compound  symmetry  system  measured  method  remark  result
YNbO4  P2/c  -  YNbO4 (C2/c): optical gap 4.4 eV (at an unstated temperature, from Tauc plots of transmittance, on a single crystal)  PBE0@PBE  -  calculated lowest direct band-gap energy E_dir 6.461 eV
ordered PbZr0.5Ti0.5O3  Pm  N-on-O substitution (next to 2 Zr), on 1 of 18 sublattice sites  -  DFT (PBE)  doubtful  largest local magnetic moment (spin contribution) 0.478 Bohr magnetons
NbSiC2  P3m1  Ta-on-Nb substitution (site 2 of 2), on 1 of 8 sublattice sites  -  r2SCAN+D3(BJ)-ATM  -  density of states within about 0.4 eV of the Fermi energy 0.242 states/eV per atom
Au6Cu  R-3m  (11-20) surface plane, 4.4 Å thick film  -  DFT (PBEsol)  doubtful  density of states within about 0.2 eV of the Fermi energy 0.306 states/eV per atom
antifluorite Be2B  Fm-3m  -  volume 8.49 Å³/atom (diffraction)  DFT (PBE)  -  cell volume per atom 8.0 Å³ per atom
Ti2Ag  I4/mmm  (110) surface plane, 12.1 Å thick film  -  DFT (PBE)  -  density of states within about 0.2 eV of the Fermi energy 1.331 states/eV per atom
Zr3CN2  Immm  -  -  PET-MAD-S 1.6 (machine-learned potential)  without LO-TO splitting  highest optical phonon frequency at Γ 551 cm^-1
Al2PAs  Pm  -  -  AM05  -  calculated widest DOS gap near the Fermi level EF 1.245 eV; calculated energy separation between the highest filled and lowest empty states 1.245 eV
Ga3SbS4  I4/mmm  -  -  DFT (PBE)  -  density of states within about 0.4 eV of the Fermi energy 0.394 states/eV per atom
Cr2F5  C2/c  -  ordered moment 3.59 μB (for Cr, 2 K, neutron powder diffraction)  DFT-LDA  -  largest local magnetic moment (spin contribution) 2.846 Bohr magnetons
In5GaSe6  Cm  -  -  PET-MAD-S 1.6+D3(BJ) (machine-learned potential)  -  G_VRH 15.96 GPa; polycrystalline Young's modulus (Hill) 40.47 GPa
GaInS3  R-3  -  -  PET-MAD-S 1.6 (machine-learned potential)  -  G_VRH 27.46 GPa; polycrystalline Young's modulus (Hill) 74.61 GPa; elastic modulus C11 141.2 GPa; elastic modulus C12 80.00 GPa; elastic modulus C13 53.64 GPa; elastic modulus C33 138.9 GPa
SrPb2MgNb2O9  P-3m1  -  -  DFT (PBE)  -  max. Γ phonon freq. (computed cell) 800.0 cm^-1
Ge2CO2  I-4m2  -  -  PBE+D3(BJ)  -  cell volume per atom 12.2 Å³ per atom
ordered Sb2Te2.5Se0.5  P1  neutral interstitial H atom, 30-atom cell, chemical potentials of the pure elements  -  r2SCAN meta-GGA  doubtful: it includes the strain energy of another functional's geometry  formation energy 1.14 eV
Na2LiGaAs2  Cmce  Ge-on-As substitution (site 1 of 2), on 1 of 8 sublattice sites  -  DFT (PBE)  doubtful: the moment doesn't fit the electron count, so bands are partly filled on this k-mesh  net spin magnetic moment per cell 0.685 Bohr magnetons; largest local magnetic moment (spin contribution) 0.071 Bohr magnetons